Simulation summary

LaP3O9 in C2221 | HSE06 | calculated minimum direct energy gap: 7.50 eV | calculated band gap including spin-orbit coupling: 7.47 eV
C7H6CuIN4 in C2, No. 5 | HSE06 | calculated minimum direct energy gap: 2.97 eV | calculated band gap including spin-orbit coupling: 2.80 eV | calculated SOC-corrected minimum direct gap: 2.90 eV
C6H5IO in P21/c | HSE06 | calculated minimum direct energy gap: 3.56 eV | calculated band gap including spin-orbit coupling: 3.23 eV | calculated SOC-corrected minimum direct gap: 3.53 eV
Ba2TmMoO6 in I4/mmm, No. 139 | r2SCAN+U (remark: 4f levels left out) | calculated minimum direct energy gap: 0.84 eV
Na2Cd(PO4)F in Pnma, No. 62 | r2SCAN | calculated minimum direct energy gap: 4.09 eV
LiDyO2 in P2_1/c, No. 14 | r2SCAN (remark: 4f levels left out) | calculated minimum direct energy gap: 4.65 eV
CsDyZnS3 in Cmcm, No. 63 | r2SCAN+rVV10 (remark: 4f levels left out) | calculated minimum direct energy gap: 3.06 eV [measured: band gap = 3.84 eV]
Li2SrPuO6 in R-3, No. 148 | HSE06 | calculated minimum direct energy gap: 2.49 eV | calculated band gap including spin-orbit coupling: 2.07 eV | calculated SOC-corrected minimum direct gap: 2.11 eV
SmScGe2O7 in C2, No. 5 | HSE06 (remark: 4f levels left out) | calculated minimum direct energy gap: 5.78 eV
aluminum thiophosphate in I222, No. 23 | GW (G0W0 from r2SCAN) | calculated minimum direct energy gap: 4.80 eV | Z_VBM: 0.78 | quasiparticle weight at the conduction band minimum: 0.80
Sr4GeTeBr2 in P2/m, No. 10 | HSE06 | calculated minimum direct energy gap: 0.53 eV | calculated band gap including spin-orbit coupling: 0.53 eV | calculated SOC-corrected minimum direct gap: 0.53 eV
BSCCO-2212 (Bi-2212) in Ccc2, No. 37 | HSE06 | calculated minimum direct energy gap: 1.46 eV
C10H19N2O4P in P2_1, No. 4 | HSE06 | calculated minimum direct energy gap: 6.42 eV | calculated band gap including spin-orbit coupling: 6.39 eV
CaMg2BiN in P4/mmm, No. 123 | HSE06 | calculated minimum direct energy gap: 0.12 eV | calculated band gap including spin-orbit coupling: 0.00 eV
GeTa2O6 in Cc, No. 9 | GW (G0W0 from r2SCAN) | calculated minimum direct energy gap: 4.06 eV | Z_VBM: 0.78 | quasiparticle weight at the conduction band minimum: 0.80 | calculated band gap including spin-orbit coupling: 3.98 eV | calculated SOC-corrected minimum direct gap: 3.98 eV
AgPd(BF4)2 in C2/m, No. 12 | HSE06 | calculated minimum direct energy gap: 3.40 eV